DFT results

- TaWSe4 (P-6m2), [11-20] axis strained uniaxially by -1%: optB88-vdW near-Fermi-level density of states (DOS, window half-width ≈ 0.2 eV) 0.434 states/eV per atom
- double perovskite MgPb2TeO6 (Fm-3m), biaxial ε∥ = +1%, (001) plane: DFT-PBE mean atomic volume 13 Å^3/atom [lab value: unstrained MgPb2TeO6 (Fm-3m): volume = 12.72 Å³/atom (diffraction)]
- ordered Mg0.5Zn0.5O (R3m), biaxial ε∥ = +3%, (0001) plane: DFT-PBE strain energy 15.98 meV per atom, mean in-plane stress σ∥ (positive = tensile) 6.853 GPa
- ordered In0.5Ga0.5Se0.5Te0.5 (R3m), biaxial ε∥ = -2%, (0001) plane: SevenNet-0+D3(BJ) (machine-learned potential) lowest optical phonon frequency at Γ (imaginary shown as negative) 28.08 cm^-1
- antifluorite lithium telluride: DFT-PBE lowest optical phonon frequency at Γ (imaginary shown as negative) 246.6 cm^-1
- Ba3Ti2SnO9 (P4/mmm): DFT-PBE mean atomic volume 14 Å^3/atom
- Hf2CN (C2), +2.25% biaxial strain parallel to (001), zero out-of-plane strain: DFT-PBE near-Fermi-level density of states (DOS, window half-width ≈ 0.4 eV) 0.240 states/eV per atom, strain energy 21.79 meV per atom, mean in-plane stress σ∥ (positive = tensile) 12.59 GPa
- Ag4MnSeO6 (C2/c): PBE+U mean atomic volume 13 Å^3/atom